DFT results

* ScAlP2 (P3m1), on the lattice of GaAlP2: GW (G₀W₀@PBE) calculated minimum direct band gap 2.570 eV
* Ge$_2$PbSiN$_4$ (I$\bar{4}$): PBEsol (remark: doubtful: the gap is so narrow that the bands may be crossed or inverted) calculated minimum direct band gap 0.691 eV
* MgZnO2 (R-3m): PBE+D3 calculated minimum direct band gap 2.900 eV [experiment: MgZnO2 (alloy, P63mc): band gap 4.5 eV (film)]
* LaYAl$_2$O$_6$ (P$\bar{3}$m1): GW (G₀W₀@PBE) calculated minimum direct band gap 5.506 eV
* ZrSi$_2$N$_4$ (R3m): PBEsol calculated minimum direct band gap 2.160 eV
* ScTaO$_4$ (I$\bar{4}$m2), [100] axis strained by +3%, remaining dimensions unchanged: HSE06 calculated minimum direct band gap 4.360 eV
* Li$_2$ZnSnS$_4$ (I$\bar{4}$2m): PBE calculated minimum direct band gap 1.744 eV [experiment: Li2ZnSnS4 (Pc): band gap 2.87 eV (powder, diffuse reflectance)]
* LaLiOS (P4/nmm): MS2 calculated minimum direct band gap 3.564 eV